formula	symmetry	case	expt.	method	remark	result
orthorhombic ScTi4N6(132) surface	Cmcm, no. 63	-	-	DFT-r2SCAN	-	surface formation energy 1.81 J m⁻²
monoclinic Ag2HgI2	C2/m, no. 12	-	-	optB86b-vdW	-	V/N 32.2 Å3/atom
triclinic CeHf3O8	P-1, no. 2	-	-	DFT-r2SCAN	-	V/N 12.2 Å3/atom
Hf3AsN	Cmcm	-	-	DFT-r2SCAN	-	net magnetization 0.00 Bohr magnetons per atom
Tl2HgSnTe4	I-42m	(110) surface	-	HSE06, as a correction to r²SCAN+rVV10	about 0.9 eV more on a face of like energy	IP_HSE06 4.33 eV; E_vac − EC (HSE06) 3.87 eV
orthorhombic DyAsTe	Pnma, no. 62	-	-	DFT-r2SCAN	-	bulk modulus B 71 GPa
triclinic Y7AlCr8Te8O48	P-1, no. 2	-	-	r²SCAN+U	-	modulus of rigidity (G) 79 GPa; modulus of elasticity 205 GPa
monoclinic Ti3SnO8	P2, no. 3	-	-	HSE06 with spin-orbit coupling where it matters, over all directions	-	electron effective mass m* 1.43 m0
Ba24Cr7WO48	Cm	-	-	DFT-r2SCAN	-	crystal density 4.71 g/cc; E_compound − E_competing phases 33 meV atom⁻¹; cohesive energy 5.38 eV/atom
tetragonal ThCuPO	P4/nmm, no. 129	-	-	r²SCAN+rVV10	-	V/N 15.6 Å3/atom
orthorhombic BaCu2SnSe4	Ama2, no. 40	-	band gap = 1.72 eV (powder)	DFT-HSE06	-	computed smallest direct gap 1.53 eV; computed Eg^SOC 1.46 eV
hexagonal InAlS3	P6_1, no. 169	-	-	r²SCAN+rVV10	-	net magnetization 0.00 Bohr magnetons per atom
cubic ThIr3	Pm-3m, no. 221	-	-	DFT-r2SCAN	-	V/N 17.6 Å3/atom
orthorhombic Sc3Mn2Ga6(011) surface	Pnma, no. 62	-	-	RPBE	-	RPBE-calculated nitrogen adsorption energy ΔE_N* -1.51 eV
triclinic PbCuF6	P-1, no. 2	-	-	r²SCAN+U+rVV10	-	crystal density 6.09 g/cc; E_compound − E_competing phases -6 meV atom⁻¹
triclinic Lu17MnAl6O36(100) surface	P1, no. 1	-	-	DFT-r2SCAN	-	surface formation energy 1.63 J m⁻²
orthorhombic Rb3Sn4(001) surface	Immm, no. 71	-	-	DFT-r2SCAN	-	surface formation energy 0.12 J m⁻²
tetragonal ZrMoAl6	P4/mmm, no. 123	-	-	DFT-r2SCAN	-	formation energy -0.41 eV/atom
tetragonal CaSb2Se2F4	I4/mmm, no. 139	-	-	DFT-HSE06	-	computed smallest direct gap 1.99 eV
RuGa3	P42/mnm	-	-	DFT-r2SCAN	-	net magnetization 0.00 Bohr magnetons per atom
hexagonal CuCrO2	P6_3/mmc, no. 194	-	volume = 10.92 Å³/atom (diffraction)	r²SCAN+U	-	V/N 10.9 Å3/atom
orthorhombic NdCrB4	Pbam, no. 55	-	-	r²SCAN+rVV10	-	elongation of the Wulff polyhedron 1.029; flatness of the crystal's equilibrium form 1.01; dominant facet family's share of the equilibrium crystal shape (ECS) area 22 %; weighted surface energy of the Wulff shape 2.67 J m⁻²; 5 nm particle formation energy -0.368 eV/atom; sphericity Ψ of the equilibrium particle shape 0.95
triclinic MnZr7(P2O7)8	P-1, no. 2	-	-	PBE0	-	computed smallest direct gap 4.27 eV; crystal density 3.00 g/cc; E_compound − E_competing phases 17 meV atom⁻¹
α-NaMnO2	C2/m	-	ordered moment = 2.92 μB (for Mn, neutron powder diffraction)	r²SCAN+U	-	max. atomic moment 3.32 Bohr magnetons; volume magnetization μ0M 0.00 T; energy of the lowest non-ferromagnetic order relative to the ferromagnetic state -48 meV per magnetic atom
cubic GaSi	F-43m, no. 216	-	-	DFT-r2SCAN	-	V/N 21.9 Å3/atom
monoclinic Ni3PdGe4(012) surface	P2_1/m, no. 11	-	-	DFT-r2SCAN	on (012), O next to Ge, H to Pd	Ea(H2O* dissociation, r2SCAN) 0.91 eV; r2SCAN H2O(g) dissociative chemisorption barrier 0.63 eV; H2O dissociation TS energy (r2SCAN) 0.627 eV
tetragonal LaRhGe3(100) surface	I4mm, no. 107	-	-	DFT-PBEsol	-	surface formation energy 1.13 J m⁻²
monoclinic Ba3CaPb2O8	Pm, no. 6	neutral missing lead atom, Pb-rich	-	DFT-r2SCAN	-	defect formation enthalpy ΔHf 6.14 eV
zinc-blende ZnS	F-43m	-	-	derived from a search for surface states (r²SCAN+rVV10)	-	semi-local surface gap normalised to the bulk value, Eg,surf/Eg,bulk 100 %
orthorhombic ZrNiGe2	Pbam, no. 55	-	-	DFT-r2SCAN	-	formation energy -0.58 eV/atom
tetragonal In4GeSb2Te	I-4, no. 82	-	-	DFT-r2SCAN	-	net magnetization 0.00 Bohr magnetons per atom
orthorhombic Ti3SiO(130) surface	Cmcm, no. 63	-	-	DFT-r2SCAN	-	r2SCAN energy change on adsorption of CH4 without dissociation -0.13 eV